DFT results

When orthorhombic Ga$_{4}$NP$_{2}$As [Amm2] is calculated with GFN1-xTB (tight binding), the V/N is 20.5 A^3/atom.
When MoPt2Au2 [P-3m1] is calculated with MACE-MPA-0 (machine-learned potential), the V/N is 16.5 A^3/atom.
When orthorhombic SrMnSnSb [Cmcm] is calculated with HSE06, the V/N is 29.4 A^3/atom.
When orthorhombic Ni$_{4}$AuCuSn$_{2}$ [Amm2] is calculated with r2SCAN+rVV10, the V/N is 13.6 A^3/atom.
We ran LDA on wurtzite beryllium oxide [P6$_{3}$mc] ((10-10) in-plane biaxial strain of +2%) and found that its V/N is 6.9 A^3/atom. In experiments on unstrained BeO (P63mc), the volume is 6.90 Å³/atom (diffraction).
We ran MACE-MPA-0 (machine-learned potential) on tetragonal Mn$_{4}$Al$_{3}$Si [P4/mmm] (remark: doubtful: it relaxed to a cell whose proportions differ from the given one's by over 8%) and found that its V/N is 12.7 A^3/atom.
We ran r2SCAN+D3(BJ) on trigonal Hf$_{2}$TiS$_{2}$Se$_{4}$ [P-3m1] and found that its V/N is 23.1 A^3/atom.
We ran HSEsol on CrB-type YGe [Cmcm] and found that its V/N is 22.0 A^3/atom.
When rhombohedral ordered GaP$_{0.5}$Sb$_{0.5}$ [R3m] ((0001) in-plane biaxial strain of +2.4%) is calculated with r2SCAN+rVV10, the V/N is 25.0 A^3/atom.
We ran GGA-PBEsol on trigonal Sn$_{6}$STe$_{5}$ [P-3m1] ((10-10) in-plane biaxial strain of -4.5%) and found that its V/N is 28.3 A^3/atom.
We ran r²SCAN on D022 VPt$_{3}$ ((100) in-plane biaxial strain of +1%) and found that its V/N is 14.9 A^3/atom. When unstrained VPt3 (I4/mmm) is measured, the volume is 14.36 Å³/atom (diffraction).
We ran PET-OMat-S (machine-learned potential) on tetragonal ordered Cd$_{0.25}$Hg$_{0.25}$Zn$_{0.5}$Te [I-4] and found that its V/N is 32.9 A^3/atom.
When CaLa2CoNi [Pm] is calculated with OFR2, the V/N is 25.4 A^3/atom.
We ran r²SCAN on hexagonal indium nitride [P-6m2] and found that its V/N is 13.1 A^3/atom. Experiment gives InN (P63mc) a volume of 15.39 Å³/atom (diffraction).
We ran revTPSS on Y4Se3S [Pm-3m] and found that its V/N is 23.0 A^3/atom.
We ran r²SCAN on trigonal CaZn$_{2}$P$_{2}$ [P-3m1] and found that its V/N is 19.0 A^3/atom. Measurements on it find a volume of 19.31 Å³/atom (diffraction).